Crystal  Symmetry  Case  Method  Mean atomic volume [Å3/atom]  expt.
PdAg  C2/m  -  r²SCAN  16.0  -
WNbMo4  P-3m1  -  OFR2  15.8  -
platinum(IV) sulfide (PtS2)  P63mc  -  LDA  17.8  PtS2 (P-3m1): volume 18.26 Å³/atom (diffraction)
Ba2ScLiO4  P4/mmm  -  SCAN+rVV10  16.9  -
AlB3As4  R3m  at 16 GPa  GGA-PBEsol  13.9  -
CdZn2S3  Imm2  -  optB86b-vdW  21.5  -
MgHg3STe3  Amm2  -  r²SCAN  32.5  -
Ga5Al3Sb8  P3m1  -  GGA-PBEsol  28.7  -
In3AlN4  Pm  -  WC  14.4  -
CsRb2Na3As2  R-3m  -  PBEsol+D3(BJ)  33.9  -
Ta2Mo  C2/m  -  vdW-DF-cx  16.8  -
Al3InN4  P-43m  -  r²SCAN+D4  11.5  -
Sc3As2Bi  P-3m1  -  HISS  22.3  -
In2GaAl3P6  P-4m2  -  r²SCAN+SOC  22.1  -
Y2Au2In  Cmmm  -  LDA  22.0  -
CrFe4Pd  F-43m  -  r²SCAN  13.4  -